Simulation summary

| formula | symmetry | case | experiment | functional | remark | result |
|---|---|---|---|---|---|---|
| bismuth scandium oxide (BiScO3) | R3c | - | - | PBEsol | - | calculated smallest direct gap 3.132 eV |
| NiSi2 | Fm-3m | - | - | PBE | without LO-TO splitting | top optical phonon 312 cm⁻¹ |
| 8H-ZnS | P63mc | -1% biaxial strain in the (10-10) plane | unstrained ZnS (8-layer polytype, P63mc): volume 19.71 Å³/atom (diffraction) | SevenNet-l3i5+D3(BJ) (machine-learned potential) | - | volume 19.3 Å³ per atom |
| Sc2InGaO6 | R3 | +1.5% biaxial strain in the (0001) plane | - | PW91 | doubtful | hole mass (harmonic mean over directions) 2.721 m_e |
| barium tin hafnium oxide (Ba3SnHf2O9) | P4/mmm | - | - | PBEsol | - | energy of formation -3.06 eV per atom |
| molybdenum tungsten selenide (Mo3WSe8) | Imm2 | (010) plane strained biaxially by +2.4% | - | PBE+D3(BJ) | doubtful | mean electron mass 0.62 electron masses |
| rhombohedral GeSe | R3m | - | GeSe (orthorhombic distorted rocksalt, Pnma): band gap 1.1 eV | GW (G0W0@PBE) | doubtful: the step to a band edge, which was taken from another method's bands, may not hold here | calculated band gap 0.21 eV |
| wurtzite GaN | P63mc | +2% biaxial strain in the (0001) plane, other dimensions held | unstrained GaN (P63mc): highest zone-centre phonon 692 cm⁻¹ (300 K, inelastic x-ray scattering) | r2SCAN | without LO-TO splitting | top optical phonon 670 cm⁻¹ |
| intermetallic Fe5Co4Pt | P4/mmm | - | - | PBE | - | volume 12.0 Å³ per atom |
| InGaPSb | Pmm2 | -0.8% biaxial strain in the (010) plane | - | PET-MAD-S 1.6 (machine-learned potential) | - | volume 26.8 Å³ per atom |
| gallium lutetium oxide (Ga3LuO6) | Cm | - | - | SevenNet-0 (machine-learned potential) | - | energy of formation -2.28 eV per atom |
| MgZnHf2O6 | R3 | - | - | GW (G0W0@PBE) | - | calculated band gap 5.62 eV |